Simulation summary

Calculations on Mg2CdZn3O6 (Cm) (-1.5% uniaxial strain along [001]) with DFT (r2SCAN) yield a mean atomic volume of 12.4 A^3/atom.
Calculations on ZrSn3S8 (R-3m) (+1.5% biaxial strain in the (0001) plane, other dimensions held) with HSE06@PBE yield a computed energy gap of 1.47 eV.
With MACE-MPA-0 (machine-learned potential), we obtain for Ba2SbNbO6 (Amm2) (remark: without LO-TO splitting) an ω_max(Γ) of 645 cm^-1.
Calculations on Mg6S4SeTe (P3m1) with DFT (PBEsol) yield a formation energy from the elements of -1.26 eV per atom.
With PET-OMat-S (machine-learned potential), we obtain for Ti3WNi2Al6 (P2/m) an isotropic shear modulus μ (Hill approximation) of 58.33 GPa and a modulus of elasticity (Hill average) of 152.9 GPa.
With DFT (PBE), we obtain for Cd6B2C3O3 (Pmm2) a mean atomic volume of 15.0 A^3/atom.
Calculations on NbSiAs (P4/nmm) with DFT (r2SCAN) (remark: without LO-TO splitting) yield an ω_max(Γ) of 413 cm^-1.
Calculations on a free-standing 2D crystal of TbLaTe6 (+0.8% biaxial strain in its plane) with DFT (PBEsol) yield an E_vac − EF of 5.00 eV.
Calculations on spinel Y2CdS4 (Fd-3m) (+0.5% biaxial strain in the (001) plane) with DFT (LDA) yield an orientationally averaged effective hole mass (harmonic average) of 0.559 m_0, a ΔE vs. the undeformed cell of 0.208 meV/atom and an average in-plane stress (σxx + σyy)/2 (tensile > 0) of 0.296 GPa.
With rev-vdW-DF2, we obtain for FeSe (Fm-3m) (remark: not the ground state) a formation energy from the elements of 0.09 eV per atom. Experiment gives FeSe (P4/nmm) a formation enthalpy of -75.3 kJ/mol, or -0.39 eV/atom (298 K).
Calculations on CaYScO4 (I4mm) with DFT (PBEsol) (remark: doubtful: it includes the strain energy of another functional's geometry) yield a formation energy from the elements of -3.41 eV per atom.
With DFT (PBE), we obtain for BaSr2P2O8 (R-3m) (+4.5% biaxial strain in the (0001) plane, other dimensions held) an orientationally averaged effective hole mass (harmonic average) of 2.411 m_0, a ΔE vs. the undeformed cell of 25.31 meV/atom and an average in-plane stress (σxx + σyy)/2 (tensile > 0) of 6.079 GPa.
Calculations on HCdOBr (P63mc) (on the lattice of HCdOCl) with HSE06@PBE yield a computed Eg (direct) of 2.726 eV.
Calculations on ZrO2 (Pbca) with DFT (PBEsol) yield a bulk elastic modulus of 178 GPa. Experiment gives ZrO2 (Pbca) a bulk modulus of 290 GPa (OI).
With DFT (LDA), we obtain for NbWTe4 (P-6m2) (-3% biaxial strain in the (0001) plane) a DOS near EF (about ±0.2 eV) of 0.686 states/eV per atom.
With MACE-MPA-0 (machine-learned potential), we obtain for AgAuIn2O4 (P-6m2) a mean atomic volume of 15.6 A^3/atom.
Calculations on Ta3N5 (Imm2) (+3% biaxial strain in the (001) plane) with DFT (r2SCAN) yield a computed Eg (direct) of 1.637 eV.
With DFT (PBEsol), we obtain for ordered PbS0.5Se0.5 (P4/mmm) (-1.2% biaxial strain in the (001) plane) a mean atomic volume of 26.4 A^3/atom.
Calculations on K2SnWO6 (Fm-3m) with PET-OMat-S (machine-learned potential) yield an isotropic shear modulus μ (Hill approximation) of 96.95 GPa, a modulus of elasticity (Hill average) of 240.3 GPa, a VRH Poisson's ratio of 0.239, a polycrystalline longitudinal sound velocity of 6.877 km s⁻¹, a vt (polycrystal) of 4.026 km s⁻¹ and a Debye temperature from elastic constants of 561.9 K.
With DFT (PBE), we obtain for TaRe2Mo2P5 (Amm2) (at 7.5 GPa) a mean atomic volume of 14.2 A^3/atom.
With optB88-vdW, we obtain for AlBNP (P-6m2) a mean atomic volume of 15.0 A^3/atom.
Calculations on Sc5YN6 (C2/m) with MACE-MPA-0 (machine-learned potential) (remark: without LO-TO splitting) yield an ω_max(Γ) of 645 cm^-1.
With DFT (PBE), we obtain for a sheet of HfTiO6 (remark: doubtful: it includes the strain energy of another functional's geometry) a formation energy from the elements of -2.21 eV per atom.
With DFT (PBE), we obtain for Fe3C2 (Pnma) a mean atomic volume of 8.4 A^3/atom.
With MACE-MPA-0 (machine-learned potential), we obtain for Pb2BiTaO6 (Pmm2) (at 1.5 GPa) a mean atomic volume of 17.2 A^3/atom.
Calculations on CuWO4 (P-1) (+1% uniaxial strain along [010]) with MACE-MPA-0 (machine-learned potential) yield a mean atomic volume of 11.9 A^3/atom. In experiments on unstrained CuWO4 (P-1), the volume is 11.02 Å³/atom (diffraction).
With PET-OMat-S (machine-learned potential), we obtain for In2MnZrTe4 (I-42m) a formation energy from the elements of -0.36 eV per atom.
Calculations on TiW (Cmmm) (+1% biaxial strain in the (010) plane) with DFT (PBE) yield a DOS near EF (about ±0.2 eV) of 1.444 states/eV per atom, a ⟨vF⟩ of 3.918 10⁵ m/s, a ΔE vs. the undeformed cell of 2.487 meV/atom and an average in-plane stress (σxx + σyy)/2 (tensile > 0) of 2.508 GPa.
With SevenNet-l3i5 (machine-learned potential), we obtain for SnGe3Si2N8 (Pm) a mean atomic volume of 12.6 A^3/atom.
With r2SCAN+D3(BJ), we obtain for W2Sn2S5Te3 (P3m1) a DOS near EF (about ±0.4 eV) of 0.218 states/eV per atom.
With PBE+U, we obtain for V3In2O8 (P4bm) a mean atomic volume of 17.9 A^3/atom.
Calculations on Al4C2Si (R3m) with DFT (PBE) yield a mean atomic volume of 14.2 A^3/atom.